crystal  space group  case  experimental value  functional  remark  result
K2AgVSe4  Fddd  (100) surface, 4.4 Å film  -  HSE06  -  ionization potential 5.0 eV
La2CoAlO6  R-3  Zn substituting for Co, 1 in 4  -  HSE06  doubtful: the cells may be in different spin or electronic states, so their differences needn't come from the stated change  computed widest gap near the Fermi level 3.312 eV
HfSc2P2  P4/mbm, #127  -  -  MACE-MPA-0 (machine-learned potential)  -  bulk modulus 113 GPa
Hf2Nb3TiC6  C2/m  (100) surface, 9.5 Å film  -  rev-vdW-DF2  -  work function 3.9 eV
Y3AlN  Pm-3m  -  -  r2SCAN+rVV10  -  density of states within about 0.4 eV of the Fermi level 0.378 states/eV per atom
FeNb6As2  P-62m, #189  (10-10) surface plane, 12.2 Å thick film  -  SevenNet-0 (machine-learned potential)  -  surface energy 1.5 J/m²
AlTa2  I4/mcm, #140  (101) surface plane, 5.9 Å thick film  -  r2SCAN+SOC  -  surface energy 2.5 J/m²
stannous sulfide  Cmc21, #36  -  SnS (orthorhombic, Pnma): smallest direct gap = 1.3 eV (bulk)  HISS  -  computed smallest direct gap 1.809 eV
BiSnCuAu  P3m1, #156  (11-20) surface plane, 8.7 Å thick film  -  PBEsol  -  work function 4.4 eV
Sn2NbBa3O9  P-3m1, #164  -  -  SevenNet-0 (machine-learned potential)  -  formation energy -2.4 eV per atom
Hf3Se4  C2/m, #12  (001) surface plane, 11.8 Å thick film  -  r²SCAN  -  work function 4.7 eV
UBi2O6  P-3m1  (11-20) surface, 3.9 Å film  -  PBEsol  -  ionization potential 6.2 eV
PdTa  P4/mmm, #123  (110) surface plane, 3.9 Å thick film  -  AM05  doubtful: it includes the strain energy of another functional's geometry  surface energy 2.6 J/m²
Y2Ge5  Pmmn, #59  (100) surface plane, 7.8 Å thick film  -  PBEsol  doubtful  density of states within about 0.2 eV of the Fermi level 0.342 states/eV per atom
Al2InN2As  Cm, #8  -  -  PBEsol  -  density of states within about 0.4 eV of the Fermi level 0.065 states/eV per atom
TaSrNO2  Pm, #6  neutral O vacancy defect (site 2 of 6), 30-atom supercell, referenced to the pure elements  -  BLYP  doubtful: it includes the strain energy of another functional's geometry  formation energy 6.0 eV
YScZnIn  F-43m  (110) surface, 10.0 Å film  -  MS1  -  work function 3.8 eV
InFeHf2  P4/mmm, #123  -  -  LDA  doubtful  mean Fermi velocity 2.192 10⁵ m/s
NaCN4H3O  Pmma, #51  -  volume = 10.64 Å³/atom (diffraction)  PET-MAD-S 1.6+D3(BJ) (machine-learned potential)  -  volume 10 Å³ per atom
SnFe3  -  (10-10)-oriented slab, approximately 9 Å thick  -  MS-PBEl  -  net magnetic moment 1.8 μB per atom
GaV2C MAX phase  -  (10-10) surface plane, 7.5 Å thick film  -  r²SCAN  -  density of states within about 0.2 eV of the Fermi level 0.765 states/eV per atom
GaNi2S3  Cc, #9  -  -  MACE-MPA-0 (machine-learned potential)  -  bulk modulus 79 GPa
ordered As2S1.5Te1.5  -  Se substitutional on Te (6-fold site) in a sheet, 1 in every 6 substituted  -  PBEsol  -  lattice constant a 3.751 Å; lattice constant b 6.642 Å; height between the outermost atoms 6.711 Å; mean distance from the doped site to its 6 nearest neighbours 2.807 Å; change in area per atom -1.316 %
BiInMg  F-43m, #216  (110) surface plane, 9.9 Å thick film  -  SG4  -  surface energy 0.5 J/m²
MoNCl3  P-1  neutral Mo vacancy (site 2 of 2), 40-atom cell, from the pure elements  -  HSE06  doubtful: it includes the strain energy of another functional's geometry  formation energy 7.4 eV
Sn2CoRhSr  P4/nmm, #129  -  -  HSE06  -  volume 21 Å³ per atom
anti-CdCl2-type dicesium oxide  -  -  a = 4.25, c = 18.967 Å (anti-CdCl2 type)  PBEsol  -  lattice constant a 4.125 Å; lattice constant c 20.65 Å
ZrVO4F  C2/m  neutral Zr-on-V antisite, 28-atom cell  -  MS-B86bl  -  computed widest gap near the Fermi level 1.971 eV; computed gap between filled and empty levels 1.199 eV
ordered Hf0.5Ti0.5Si2  Pmma, #51  (110) surface plane, 7.6 Å thick film  -  r²SCAN  -  mean distance to the nearest neighbour 2.468 Å; distance between the film's outermost nuclei 6.760 Å; shortest distance between two atoms 2.325 Å
Pt2Ni12Si7  P-6  neutral Pt vacancy (site 2 of 2), 42-atom cell, from the pure elements  -  r2SCAN+rVV10+SOC  doubtful: it includes the strain energy of another functional's geometry  formation energy 1.2 eV
Mo5Ta3  R3m, #160  neutral Ta vacancy defect (next to 4 Mo and 4 Ta), simulation box of 32 atoms  -  SG4  -  density of states within about 0.4 eV of the Fermi level 0.667 states/eV per atom
VMn2Si  F-43m, #216  -  -  PBEsol  doubtful  volume 11 Å³ per atom